When As substituting for S (next to 2 Sn and 1 Ta) in TaSnS2Se2 (Pm) (1 in 8) is calculated with PBE+D3(BJ), the density of electronic states g(E) within roughly 0.4 eV on either side of the Fermi level is 0.298 states/eV per atom. When MoO3 (Cmcm) is calculated with PBEsol (remark: doubtful), the mean nearest-neighbor separation is 1.772 angstrom and the cell parameter along the c axis is 7.314 angstrom. We ran HSE03 on the (111) surface of Cs2SnI6 (Fm-3m) (6.7 Å film) and found that its ionization energy is 6.2 eV. In the lab, Cs2SnI6 (Fm-3m) shows an ionisation energy of 5.94 eV (powder, 300 K, UPS). We ran r2SCAN on a germanium substitutional on indium (Ge_In) (site 2 of 2) in In2GaP3 (P3m1) (substituted fraction x = 1/8) and found that its unit-cell parameter a is 4.064 angstrom, its cell parameter along the c axis is 9.923 angstrom, its average distance from the dopant site to its 4 nearest neighbors is 2.406 angstrom and its relative variation of the volume per atom is -0.982 %. When neutral oxygen in an interstitial position (O_i) in Ge3Si2C (P3m1) (24-atom supercell, referenced to the pure elements) is calculated with PBEsol, the formation enthalpy is -3.4 eV. When ordered Al0.625In0.375P0.5As0.5 (P1) is calculated with PBE, the hole effective mass (harmonic mean over directions) is 0.224 m_0 and the enthalpy of mixing ΔH_mix from the Cm end members In2PAs and Al2PAs is 17.13 meV atom⁻¹. We ran PBE+D3(BJ) on ordered InTe0.75S0.25 (Pm) and found that its B0 is 24 GPa. When an arsenic substitutional on selenium (As_Se) in a sheet of FeSe (with 12.5% arsenic) is calculated with LDA (remark: doubtful), the density of electronic states g(E) within roughly 0.4 eV on either side of the Fermi level is 0.848 states/eV per atom. We ran r2SCAN on the (11-20) face of Be (P6_3/mmc) (3.4 Å thick film) and found that its density of electronic states g(E) within roughly 0.2 eV on either side of the Fermi level is 0.143 states/eV per atom. When ordered TiSi0.5Ge0.5 (C2/m) is calculated with PBEsol (remark: without LO-TO splitting), the top zone-centre optical mode is 375 1/cm. We ran PBEsol on a (001) thin film of PdSi (thickness ≈ 12 Å, Al substituted for the outermost Si) and found that its density of electronic states g(E) within roughly 0.2 eV on either side of the Fermi level is 0.279 states/eV per atom. When the (11-20) surface of Cd2SSe (P3m1) (4.3 Å film) is calculated with PET-MAD-S 1.6+D3(BJ) (machine-learned potential), the specific surface energy is 0.4 J/m2. When neutral oxygen in an interstitial position (O_i) in C15 CaRh2 (24-atom host supercell, Ca-rich regime) is calculated with r2SCAN, the formation enthalpy is -1.5 eV. When the (110) face of ordered Si0.5Ge0.5C (P4/mmm) (4.2 Å thick film) is calculated with PBEsol, the work function is 4.6 eV. We ran PBEsol+D3 on a silicon substitutional on gallium (Si_Ga) in ordered In0.75Ga0.25P (R3m) (substituted fraction x = 1/4) and found that its calculated energy gap between occupied and unoccupied states is 0.000 eV. We ran PBE on the (111) face of fluorite-type AuGa2 (3.5 Å thick film) (remark: doubtful: it includes the strain energy of another functional's geometry) and found that its specific surface energy is 0.7 J/m2.